Calculated properties

Q: What does DFT-PBEsol give for cubic MgZr3N (Pm-3m) (remark: without LO-TO splitting)?
A: The highest optical phonon frequency at Γ is 542 cm^-1.

Task: estimate the DFT-PBEsol result for TiRh2 (Cmmm) (remark: without LO-TO splitting).
Answer: highest optical phonon frequency at Γ 282 cm^-1

Q: What does DFT-PBEsol give for tetragonal Nb2Pt (I4/mcm) (under biaxial strain of +1.6% in the (001) plane, other dimensions fixed) (remark: without LO-TO splitting)?
A: The highest optical phonon frequency at Γ is 262 cm^-1.

Task: estimate the N12 result for hexagonal ordered LiAgSe0.5Te0.5 (P-6m2) (remark: without LO-TO splitting).
Answer: highest optical phonon frequency at Γ 309 cm^-1

Q: What does DFT (LDA) give for CsSrH2F (P4/mmm) (at 0.5 GPa) (remark: without LO-TO splitting)?
A: The highest optical phonon frequency at Γ is 1177 cm^-1.

Q: What does DFT-r2SCAN give for monoclinic Hg2Ge2P3Bi (C2) (remark: without LO-TO splitting)?
A: The highest optical phonon frequency at Γ is 350 cm^-1.

Q: What does DFT-r2SCAN give for tetragonal Sr2AlSbO6 (I4/m) (remark: without LO-TO splitting)?
A: The highest optical phonon frequency at Γ is 817 cm^-1.

Q: What does DFT-PBEsol give for InGa3P2Sb2 (Pm) (-3% uniaxial strain along [100]) (remark: without LO-TO splitting)?
A: The highest optical phonon frequency at Γ is 346 cm^-1.

Q: What does DFT-r2SCAN give for tetragonal BeAgVO4 (I-4) (remark: without LO-TO splitting)?
A: The highest optical phonon frequency at Γ is 902 cm^-1.

Task: estimate the rev-vdW-DF2 result for hexagonal PbTe (P63/mmc) (+1.2% biaxial strain parallel to (11-20)) (remark: without LO-TO splitting).
Answer: highest optical phonon frequency at Γ 101 cm^-1
In the lab, unstrained PbTe (rocksalt, Fm-3m) shows a highest zone-centre phonon of 25.81 cm⁻¹ (single crystal, 100 K, inelastic neutron scattering).

Task: estimate the DFT-HSE06 result for monoclinic LaAlSeS (Pm) (remark: without LO-TO splitting).
Answer: highest optical phonon frequency at Γ 331 cm^-1

Task: estimate the DFT-r2SCAN result for Na2TeCl4I2 (I4/m) (remark: without LO-TO splitting).
Answer: highest optical phonon frequency at Γ 273 cm^-1

Q: What does DFT-r2SCAN give for YScC (P2/m) (+1.6% uniaxial strain along [010]) (remark: without LO-TO splitting)?
A: The highest optical phonon frequency at Γ is 542 cm^-1.

Q: What does PET-OMAD-S (machine-learned potential) give for tetragonal ordered PbS0.5Te0.5 (I-42d) (remark: without LO-TO splitting)?
A: The highest optical phonon frequency at Γ is 188 cm^-1.

Task: estimate the PET-OMat-S+D3(BJ) (machine-learned potential) result for Y2S2Se (Immm) (remark: without LO-TO splitting).
Answer: highest optical phonon frequency at Γ 309 cm^-1

Task: estimate the rVV10 result for trigonal Ti3S2Te4 (P3m1) (under an applied pressure of 2 GPa) (remark: without LO-TO splitting).
Answer: highest optical phonon frequency at Γ 323 cm^-1

Task: estimate the PET-MAD-S 1.6 (machine-learned potential) result for tetragonal ScPt2In (P4/mmm) (remark: without LO-TO splitting).
Answer: highest optical phonon frequency at Γ 278 cm^-1

Task: estimate the DFT-r2SCAN result for rhombohedral Ba2HgO3 (R-3m) (remark: without LO-TO splitting).
Answer: highest optical phonon frequency at Γ 654 cm^-1

Q: What does DFT-HSE06 give for Y2RuMg (P4/mmm) (remark: without LO-TO splitting)?
A: The highest optical phonon frequency at Γ is 202 cm^-1.

Q: What does SevenNet-0 (machine-learned potential) give for orthorhombic WTiRu2C4 (Pmm2) (remark: without LO-TO splitting)?
A: The highest optical phonon frequency at Γ is 623 cm^-1.

Task: estimate the PET-OMat-S (machine-learned potential) result for wurtzite MgSe (P63mc) (-4.5% biaxial strain in the (10-10) plane, other dimensions held) (remark: without LO-TO splitting).
Answer: highest optical phonon frequency at Γ 315 cm^-1

Q: What does PET-MAD-S 1.6 (machine-learned potential) give for orthorhombic MgAu2SiSe4 (Pmn21) (remark: without LO-TO splitting)?
A: The highest optical phonon frequency at Γ is 414 cm^-1.

Q: What does DFT-PBEsol give for hexagonal Ta2CSb (P63/mmc) (remark: without LO-TO splitting)?
A: The highest optical phonon frequency at Γ is 639 cm^-1.

Q: What does HSE06+D3 give for Sb2S2Se (R-3m) (remark: without LO-TO splitting)?
A: The highest optical phonon frequency at Γ is 291 cm^-1.